Crystal; Symmetry; Case; observed; Theory; Remark; Result
tungsten molybdenum silicide W2MoSi6; Fmmm, no. 69; neutral Si_W, 27-atom supercell, elemental reference states; -; PET-OMat-S (machine-learned potential); -; defect formation energy 4.36 eV
In2AlSb2As; Imm2, no. 44; (100)-oriented surface, slab thickness = 6.6 Å; -; PBEsol; doubtful: the gap is so narrow that the bands may be crossed or inverted; calculated band gap 0.11 eV
indium aluminum nitride InAlN2; P3m1, no. 156; neutral In_i, simulation box of 36 atoms; Al0.5In0.5N (alloy, wurtzite, P63mc): optical gap 2.56 eV (film, sputtered on sapphire, degenerate n-type 10^20-10^21 cm-3, Burstein-Moss shifted); LDA; doubtful; calculated widest gap near the Fermi level 0.466 eV
hafnium titanium niobium nitride HfTiNbN3; Imm2, no. 44; (010)-oriented surface, slab thickness = 4.4 Å; -; PBEsol; -; surface energy 1.57 J/m²
GeSb2S2Te2; -; 2D slab; -; PBE; -; "lattice constant a 4.084 Å; height between the outermost atoms 10.32 Å"
WSeTe; R3m, no. 160; 2D slab, 3L; -; r2SCAN+D3(BJ); doubtful; electron affinity 3.26 eV
Cd5S3Se2; R3m, no. 160; (11-20)-oriented surface, slab thickness = 6.4 Å; -; PBE; -; calculated band gap 1.62 eV
rhombohedral Al4C3; R-3m, no. 166; (11-20)-oriented surface, slab thickness = 8.3 Å; bulk Al4C3 (R-3m): band gap 2.0 eV (approximate value); HSE06; -; calculated band gap 1.68 eV
MgGeN2; R-3m, no. 166; (10-10)-oriented surface, slab thickness = 5.1 Å; MgGeN2 (Pna21): band gap 4.28 eV (film, optical transmittance); HSE03; doubtful: the step to a band edge, which was taken from another method's bands, may not hold here; calculated band gap 0.00 eV
alpha-cristobalite-like CO2; P41212; (001) surface, 9.9 Å film; -; HSE03; -; electron affinity 3.04 eV
Zr2GaBi intermetallic; Amm2, no. 38; (010)-oriented surface, slab thickness = 3.9 Å; -; PET-OMAD-S (machine-learned potential); -; surface energy 1.46 J/m²
wurtzite ZnS; P6_3mc, no. 186; (11-20)-oriented surface, slab thickness = 3.8 Å; ZnS (zincblende, F-43m): electron affinity 3.9 eV; HSE06@PBE; -; electron affinity 2.95 eV
Al5P3As2; R3m, no. 160; Sn_As (site 1 of 2), 1/6 substitution; -; r²SCAN; -; substitution energy 2.89 eV
GeSb2Se2Te2; R3m, no. 160; 2D slab, 2L; -; MS2; doubtful; ionization potential 5.16 eV
barium bismuth tantalum oxide Ba2BiTaO6; Pm, no. 6; neutral O_i, simulation box of 30 atoms; Ba2BiTaO6 (R-3): band gap 3.2 eV (film, 40 nm, optical absorption); r2SCAN+D3(BJ)-ATM; -; "calculated widest gap near the Fermi level 1.467 eV; calculated gap between filled and empty levels 1.094 eV"
CsCl-type FeCo; -; -; volume 11.66 Å³/atom (diffraction); PBEsol; -; volume 11.1 Å³ per atom
niobium sulfide NbS2; -; neutral V_Nb in a sheet, simulation box of 36 atoms; -; LDA; -; "height between the outermost atoms 3.060 Å; mean outward shift of the defect site's first shell of neighbours -0.032 Å; largest shift of a host atom 0.111 Å"
B1 AlN; -; (110)-oriented surface, slab thickness = 11.5 Å; AlN (F-43m): smallest direct gap 5.93 eV (film, spectroscopic ellipsometry); LDA; -; calculated smallest direct gap 1.258 eV
HfTi2GeO8; Cmm2, no. 35; neutral V_Ti (site 2 of 2), simulation box of 24 atoms; -; PBEsol+U; doubtful: the moment doesn't fit the electron count, so bands are partly filled on this k-mesh; "calculated widest gap near the Fermi level 2.130 eV; calculated gap between filled and empty levels 0.000 eV"
HfZrCN; R3m; Mo substituting for Hf, 1 in 7; -; PET-OMat-S (machine-learned potential); -; substitution energy 2.55 eV
Sn2PtS3Se3; Cm, no. 8; 2D slab, layer number N = 1; -; optB86b-vdW; doubtful; ionization potential 5.87 eV
α-cristobalite GeO2; P41212; -; GeO2 (P42/mnm): volume 9.20 Å³/atom (diffraction); SevenNet-0 (machine-learned potential); -; volume 15.8 Å³ per atom
YRh2 intermetallic; Fd-3m, no. 227; neutral V_Y, 24-atom supercell, Rh-rich conditions; -; r²SCAN; doubtful: it includes the strain energy of another functional's geometry; defect formation energy 0.40 eV
titanium vanadium silicide TiVSi4; P2/c, no. 13; (001)-oriented surface, slab thickness = 11.5 Å; -; MS2; -; density of states within about 0.2 eV of the Fermi level 0.497 states/eV per atom
CsCl-type TiRu; -; (110)-oriented surface, slab thickness = 6.5 Å; -; PBE; -; surface energy 2.54 J/m²
In2AsP; P-4m2, no. 115; neutral V_In, simulation box of 32 atoms; -; revPBE; doubtful: the moment doesn't fit the electron count, so bands are partly filled on this k-mesh; "calculated widest gap near the Fermi level 0.357 eV; calculated gap between filled and empty levels 0.000 eV"
scandium indium oxide ScInO3; R32, no. 155; -; -; PBE; -; energy of formation -2.52 eV per atom
Si3GeSn2; P3m1; -; -; PBEsol; -; "lattice constant a 4.136 Å; lattice constant c 10.12 Å"
BP; P6_3/mmc, no. 194; 2D slab, 3L; -; rev-vdW-DF2; -; electron affinity 5.15 eV
potassium niobium oxide K3NbO8; I-42m, no. 121; neutral V_K (8-fold site), simulation box of 24 atoms; -; r2SCAN0; -; "calculated widest gap near the Fermi level 3.966 eV; calculated gap between filled and empty levels 0.000 eV; net spin moment of the cell 1 μB; largest spin moment on one atom 0.119 μB"
GeSb2Te4; -; Br_Te (3-fold site) in a sheet, Br doping level: 6.25%; -; PBEsol; doubtful; work function 3.97 eV
Ag3Li3Ga2; P-6m2; Cd substituting for Ag, 1 in 9; -; PBE; -; density of states within about 0.4 eV of the Fermi level 0.336 states/eV per atom